{"compound": "PbSi5", "space_group": "C2/m, no. 12", "system": "-1.2% biaxial strain in the (001) plane", "method": "HSE06", "theoretical smallest direct gap [eV]": 0.475, "energy relative to the unstrained cell [meV/atom]": 3.771, "mean in-plane stress, positive in tension [GPa]": -2.238}
{"compound": "NbAl3O7", "space_group": "Cmcm, no. 63", "method": "r²SCAN", "theoretical smallest direct gap [eV]": 1.542}
{"compound": "ScIn2AlN4", "space_group": "Amm2", "method": "PET-OMat-S (machine-learned potential)", "lowest optical phonon at the zone centre (negative if imaginary) [cm⁻¹]": 86.28}
{"compound": "Li3Sc3Ag3AlGa2", "space_group": "Imm2", "method": "MACE-MPA-0 (machine-learned potential)", "volume [Å³/atom]": 17}
{"compound": "CdCaF4", "space_group": "P4/mmm, no. 123", "method": "TPSS", "remark": "doubtful: it includes the strain energy of another functional's geometry", "energy of mixing from CaF2 and CdF2 in the Fm-3m structure [meV/atom]": 1.429}
{"compound": "BaLaZn2Si2", "space_group": "P-3m1", "system": "+2% biaxial strain in the (0001) plane", "method": "PBEsol", "density of states within about 0.2 eV of the Fermi level [states/eV per atom]": 0.643, "energy relative to the unstrained cell [meV/atom]": 8.104, "mean in-plane stress, positive in tension [GPa]": 2.633}
{"compound": "MoCu2Br6", "space_group": "R-3, no. 148", "method": "r2SCAN+D3(BJ)", "lattice constant a [Å]": 6.567, "lattice constant c [Å]": 18.51, "density [g/cm³]": 5.061, "mean distance to the nearest neighbour [Å]": 2.367, "shortest distance from Mo to its first shell of neighbours [Å]": 2.568, "longest distance from Mo to its first shell of neighbours [Å]": 2.568}
{"compound": "PtAgRbF6", "space_group": "P312, no. 149", "method": "HSE06", "theoretical smallest direct gap [eV]": 4.239}
{"compound": "FeW2B2", "space_group": "Immm, no. 71", "method": "PET-OMAD-S (machine-learned potential)", "bulk modulus [GPa]": 323}
{"compound": "Sr2RuH6", "space_group": "Fm-3m", "lab value": "volume 12.19 Å³/atom (diffraction)", "method": "PBEsol", "volume [Å³/atom]": 12}
{"compound": "HfK2BaSe3S", "space_group": "P1, no. 1", "method": "HSE06", "remark": "doubtful", "hole mass (harmonic mean over directions) [m_e]": 2.138}
{"compound": "SnAgBaNaTe4", "space_group": "I-4, no. 82", "method": "PET-OMAD-S (machine-learned potential)", "remark": "doubtful: the cell is unstable against strain in DFT", "elastic constant C44 [GPa]": 6.76, "Poisson's ratio (Hill average)": 0.380, "longitudinal speed of sound in a polycrystal [km/s]": 2.502, "transverse speed of sound in a polycrystal [km/s]": 1.103, "elastic Debye temperature [K]": 114.2}
{"compound": "ε-tetramanganese nitride", "system": "at 6 GPa", "lab value": "Mn4N (Pm-3m) at ambient pressure: saturation moment per atom 0.194 μB", "method": "PBEsol+SOC", "net magnetic moment [μB/atom]": 2.1}
{"compound": "Lu4O", "space_group": "Pm-3m, no. 221", "method": "OFR2", "formation energy [eV/atom]": -1.1}
{"compound": "Au3Pt", "space_group": "C2/m, no. 12", "method": "r²SCAN", "density of states within about 0.2 eV of the Fermi level [states/eV per atom]": 0.362, "mean Fermi velocity [10⁵ m/s]": 8.339}
{"compound": "Hf2ScN", "space_group": "P63/mmc", "system": "on the lattice of Hf2InN", "method": "r²SCAN", "lowest optical phonon at the zone centre (negative if imaginary) [cm⁻¹]": 44.33}